PBEsol+U predicts that MgZnSeTe [Pmm2] (+1.5% biaxial strain in the (001) plane) has a volume of 27.4 Å³ per atom.

r2SCAN meta-GGA gives intermetallic Au3Ag4In5 [Cm, #8] ((010) in-plane biaxial strain of -0.75%) a volume of 20.2 Å³ per atom.

r2SCAN+D3(BJ) predicts that HfPtSe4 [C2/m] has a volume of 23.7 Å³ per atom.

SevenNet-0 (machine-learned potential) predicts that intermetallic CoRu2 [Fm-3m, #225] has a volume of 13.9 Å³ per atom.

GGA-PBE predicts that Zr2CN [Pmmm, #47] has a volume of 12.6 Å³ per atom.

PBE+D3(BJ) gives Pd3Bi2AlCl2 [I-4m2] a volume of 21.8 Å³ per atom.

GGA-PBE predicts that Fe3Ni3AsP2 [Pm, #6] has a volume of 11.5 Å³ per atom.

Tersoff (force field) gives 51R-silicon carbide ((0001) in-plane biaxial strain of -1%) a volume of 9.9 Å³ per atom. Experimentally, unstrained SiC (51-layer polytype, R3m) has a volume of 10.34 Å³/atom (diffraction).

PET-OMat-S (machine-learned potential) predicts that intermetallic Ni2Cu3Co3 [P-6m2, #187] has a volume of 12.2 Å³ per atom.

GGA-PBEsol predicts that CuPt-ordered Ga0.5Al0.5As (pressurized to 0.5 GPa) has a volume of 22.7 Å³ per atom.

MACE-MPA-0 (machine-learned potential) gives Ga6PNAs3Sb [Cm] a volume of 21.8 Å³ per atom.

GGA-PBE predicts that Pb3Hg3Sb2WO14 [P321, #150] has a volume of 18.7 Å³ per atom.

PBEsol+D3 predicts that In4NPAs2 [Pm, #6] (uniaxial strain ε = +1.2% along [010]) has a volume of 23.9 Å³ per atom.

GFN1-xTB (tight binding) gives Ga6AlP2As5 [Cm, #8] (uniaxial strain ε = +1% along [100]) a volume of 23.3 Å³ per atom.

optB88-vdW gives ordered Cd0.2Mg0.8S0.6Se0.4 [R3m, #160] a volume of 25.2 Å³ per atom.

r2SCAN meta-GGA gives ordered ZnSe0.5Te0.5 [R3m, #160] a volume of 25.6 Å³ per atom.

r2SCAN meta-GGA predicts that galena (PbS) [Fm-3m] has a volume of 26.6 Å³ per atom. In experiments on it, the volume is 26.15 Å³/atom (diffraction).

DFT-LDA gives Ta2Te (tantalum telluride) [P-3m1, #164] a volume of 19.3 Å³ per atom.

GGA-PBEsol gives manganese disulfide [Fd-3m, #227] (spin-paired calculation) a volume of 14.8 Å³ per atom. Experimentally, MnS2 (Pa-3) has a volume of 18.76 Å³/atom (diffraction).

GGA-PBEsol predicts that LaYAl2O6 (lanthanum yttrium aluminum oxide) [I-42m, #121] has a volume of 10.4 Å³ per atom.

DFT-LDA predicts that VNb2GeSi5 [I4mm, #107] has a volume of 14.0 Å³ per atom.

DFT-LDA gives ordered Si0.5Ge0.5 [Pmma, #51] ((100) in-plane biaxial strain of -3%) a volume of 19.7 Å³ per atom.

PET-OMat-S (machine-learned potential) predicts that Al7PAs6 [R3m] has a volume of 23.1 Å³ per atom.

DFT-LDA gives ordered Zn0.5Hg0.5Te [P-4m2, #115] ((001) in-plane biaxial strain of +1.5%) a volume of 31.0 Å³ per atom.

PET-OMAD-S (machine-learned potential) gives Hf4CN2 [Cmme] (at 2.5 GPa) a volume of 13.1 Å³ per atom.

rev-vdW-DF2 gives cadmium oxide [P4/nmm, #129] a volume of 14.0 Å³ per atom. In the lab, CdO (Fm-3m) shows a volume of 12.94 Å³/atom (diffraction).

PBEsol+U predicts that TaNbO5 (tantalum niobium oxide) [I4mm, #107] has a volume of 18.8 Å³ per atom.

EAM (force field) gives TiW3 [C2/m] (-1% uniaxial strain along [010]) a volume of 16.2 Å³ per atom.

GGA-PBE gives nickel selenide [R-3m, #166] a volume of 15.6 Å³ per atom. In experiments on NiSe (P63/mmc), the volume is 15.55 Å³/atom (diffraction).

GGA-PBEsol gives YNbO4 [P-4m2] a volume of 11.3 Å³ per atom. Experimentally, YNbO4 (C2/c) has a volume of 12.36 Å³/atom (diffraction).

GGA-PBE gives TiMn2P (titanium manganese phosphide) [I41/amd, #141] a volume of 12.3 Å³ per atom.

GFN1-xTB (tight binding) gives InGa2BAs4 [P3m1, #156] a volume of 21.6 Å³ per atom.